We ran DFT-r2SCAN on Li₂MnOSe [I4/mmm, #139] and found that its volume is 13.1 Å³/atom. When Gd₂MoO₄N [C2/m, #12] is calculated with DFT-PBE, the volume is 14.2 Å³/atom. We ran DFT-r2SCAN on FeAl [I4/mmm] and found that its formation energy is -0.17 eV/atom. In experiments on FeAl (Pm-3m), the formation enthalpy is -50 kJ/mol, or -0.26 eV/atom (thermochemical measurement). We ran DFT-HSE06 on NaClO₄·H₂O [C2/c, #15] and found that its theoretical least direct gap is 7.67 eV. When CdGeN₂ [I4̄2d, #122] is calculated with r²SCAN+rVV10, the formation energy is -0.16 eV/atom. When Ba2AgMoO6 [P4/mnc] is calculated with r²SCAN+U (remark: the magnetic order is undecided), the magnetic moment is 0.00 μB/atom. When SrCaF₄ (strontium calcium fluoride) [Pmn2₁, #31] is calculated with DFT-r2SCAN, the volume is 13.6 Å³/atom. We ran DFT-r2SCAN on MgAu₄As₂ (magnesium gold arsenide) [R3̄m, #166] and found that its volume is 25.5 Å³/atom. We ran r²SCAN+rVV10 on Be3P2 [I41/acd] and found that its density is 2.25 g/cm³, its energy above competing phases is -90 meV/atom and its cohesive energy is 4.08 eV/atom. Measurements on Be3P2 (I41/acd) find a density of 2.23 g/cm³ (tetragonal). We ran DFT-r2SCAN on Si₂B₂O₇ [Cm, #8] and found that its magnetic moment is 0.00 μB/atom. When intermetallic V₃Re [Fm3̄m, #225] is calculated with DFT-r2SCAN (remark: the magnetic order is undecided), the largest atomic moment is 0.15 μB, the magnetisation is 0.04 T, the size of the spin polarisation at Fermi level is 10 % and the lead of parallel spins over the best other order is 0.0 meV per magnetic atom. When intermetallic NiZn₂ [P4/mmm, #123] is calculated with DFT-r2SCAN, the volume is 14.6 Å³/atom. When Mo2(SO4)3 [R-3] is calculated with DFT-r2SCAN, the density is 3.38 g/cm³ and the cohesive energy is 4.71 eV/atom. We ran DFT-HSE06 on Ag₂MnO₂ (silver manganese oxide) [C2/m, #12] and found that its theoretical band gap is 0.00 eV. We ran r²SCAN+D4 on Mo₂S₃ (molybdenum sulfide) [P2₁/m, #11] and found that its formation energy is -0.85 eV/atom. When it is measured, the formation enthalpy is -407 kJ/mol (298 K). We ran DFT-HSE06 on CsSr2BrCl4 [I4/mcm] and found that its theoretical least direct gap is 6.34 eV. We ran r²SCAN+U on Sr4NiTaO8 [Cmmm] (remark: the magnetic order is undecided) and found that its largest atomic moment is 1.12 μB, its magnetisation is 0.06 T and its lead of parallel spins over the best other order is 0.0 meV per magnetic atom. When TlOs(SO₄)₂ [C2/m, #12] is calculated with DFT-r2SCAN, the largest atomic moment is 0.53 μB, the magnetisation is 0.00 T and the lead of parallel spins over the best other order is -19 meV per magnetic atom. When Rh₃Pd₃Sn₂Ge (rhodium palladium tin germanide) [P6̄2m, #189] is calculated with DFT-r2SCAN, the density is 10.75 g/cm³, the cohesive energy is 4.76 eV/atom and the states at Fermi level is 0.59 per eV per atom. When intermetallic GdPt₂Al [Pnma, #62] is calculated with DFT-r2SCAN (remark: the magnetic order is undecided), the largest atomic moment is 7.07 μB, the magnetisation is 0.00 T, the size of the spin polarisation at Fermi level is 0.0 % and the lead of parallel spins over the best other order is -1 meV per magnetic atom. We ran DFT-r2SCAN on YTa₂C₃ (yttrium tantalum carbide) [P3̄m1, #164] and found that its volume is 12.4 Å³/atom. We ran DFT-r2SCAN on GeTcO₄ [Cmcm, #63] and found that its density is 5.48 g/cm³, its energy above competing phases is 175 meV/atom and its cohesive energy is 5.15 eV/atom. When ZrCo4Au [F-43m] is calculated with DFT-r2SCAN, the volume is 13.4 Å³/atom. When K4TeI2 [P4122] (compare: mixture) is calculated with RPBE, the volume in RPBE is 61.82 Å³ per atom and the formation energy in RPBE is -1.260 eV per atom.